{"formula": "Y2Ni5Cu5", "sg": "Pmmm", "xc": "DFT (r2SCAN)", "average volume per atom [Å^3/atom]": 13.8}
{"formula": "La5ZnTe4", "sg": "I4/m", "xc": "r²SCAN+rVV10", "average volume per atom [Å^3/atom]": 33.1}
{"formula": "Sr2Pt7Ga12", "sg": "P-6", "xc": "BEEF-vdW", "average volume per atom [Å^3/atom]": 18.5}
{"formula": "Ti3P-type Nb3Si", "sg": "P42/n", "xc": "revTPSS", "average volume per atom [Å^3/atom]": 16.8, "measured": "volume = 16.95 Å³/atom (diffraction)"}
{"formula": "Ir2BeAl", "sg": "Fm-3m", "xc": "DFT (r2SCAN)", "average volume per atom [Å^3/atom]": 12.2}
{"formula": "VRh", "sg": "Cmmm", "xc": "DFT (r2SCAN)", "average volume per atom [Å^3/atom]": 13.4, "measured": "VRh (P4/mmm): volume = 13.58 Å³/atom (diffraction)"}
{"formula": "InGa2P3", "sg": "Cc", "xc": "r²SCAN+rVV10", "average volume per atom [Å^3/atom]": 21.7}
{"formula": "SrCu2GeS4", "sg": "P3221", "xc": "DFT (r2SCAN)", "average volume per atom [Å^3/atom]": 20.7, "measured": "SrCu2GeS4 (P32): volume = 20.81 Å³/atom (diffraction)"}
{"formula": "CrMn4Co10Si5", "sg": "R-3m", "xc": "DFT (r2SCAN)", "average volume per atom [Å^3/atom]": 10.9}
{"formula": "La4N3", "sg": "R-3m", "xc": "r²SCAN+D4", "average volume per atom [Å^3/atom]": 21.8}
{"formula": "lithium ruthenate (Li2RuO3)", "sg": "C2/m", "xc": "DFT (r2SCAN)", "average volume per atom [Å^3/atom]": 8.7}
{"formula": "BiSc7In8Se16", "sg": "C2/m", "xc": "HSEsol", "average volume per atom [Å^3/atom]": 25.1}